DFT results

With PET-OMat (a learned potential that was trained on PBE), at its own relaxed structure and not DFT's, we obtain for cerussite (PbCO$_3$) (No. 62) an average volume per atom of 14.0 Å^3/atom. Measurements on it find a volume of 13.50 Å³/atom (diffraction).